How well do first-principles methods describe C4H12F3FeN2O4S (P-1)?

Volume. Measurements give 8.73 Å³/atom (293 K, diffraction). Calculations give 8.3 Å³/atom with r2SCAN+rVV10.